DFT results

| Compound | Space group | Case | Functional | Remark | Mean atomic volume [Å³ per atom] | experimental value |
|---|---|---|---|---|---|---|
| δ-titanium hydride | - | - | PET-OMat-S (machine-learned potential) | - | 7.2 | volume = 7.42 Å³/atom (diffraction) |
| sodium bifluoride | I4/mcm | - | DFT-PBEsol | - | 9.9 | NaHF2 (R-3m): volume = 11.98 Å³/atom (diffraction) |
| B2 MgAu | Pm-3m | -1.6% uniaxial deformation along [001] | EAM (force field) | - | 19.1 | unstrained MgAu (Pm-3m): volume = 17.48 Å³/atom (diffraction) |
| silver | - | (001)-plane biaxial strain: -1.5% | PBEsol+SOC | doubtful: the k-mesh, or the interpolation on it, may be too coarse | 16.5 | unstrained Ag (Fm-3m): volume = 17.05 Å³/atom (293 K, diffraction) |